Simulation summary

[HSE] NaLuO2 in R-3m: computed minimum direct band gap = 5.59 eV, computed E_g^SOC = 5.55 eV
[HSE] ZnPt3O6 in Cmmm: computed minimum direct band gap = 1.27 eV
[HSE06+D3] orthorhombic InS in Pnnm: computed minimum direct band gap = 2.37 eV, ρ = 5.38 g/cc, formation energy with respect to competing phases = -37 meV atom⁻¹; vs observed: smallest direct gap 2.45 eV (single crystal, 290 K, electroreflectance), density 5.18 g/cm³
[HSE] CuBC4N4 in P-43m: computed minimum direct band gap = 5.00 eV
[HSE] KSrVO4 in P2_12_12_1: computed minimum direct band gap = 5.52 eV, computed E_g^SOC = 5.51 eV
[HSE] Cu2ZnSiSe4 in Pmn2_1: computed minimum direct band gap = 1.73 eV; vs observed: smallest direct gap 2.35 eV (wurtz-stannite, 300 K)
[HSE] TiO2-II in Pbcn: computed minimum direct band gap = 4.25 eV; vs observed: TiO2 (anatase, I41/amd): smallest direct gap 3.5 eV
[HSE] Ga4SnSb2Se in I-42m: computed minimum direct band gap = 0.56 eV, computed E_g^SOC = 0.43 eV, ρ = 5.35 g/cc, formation energy with respect to competing phases = 45 meV atom⁻¹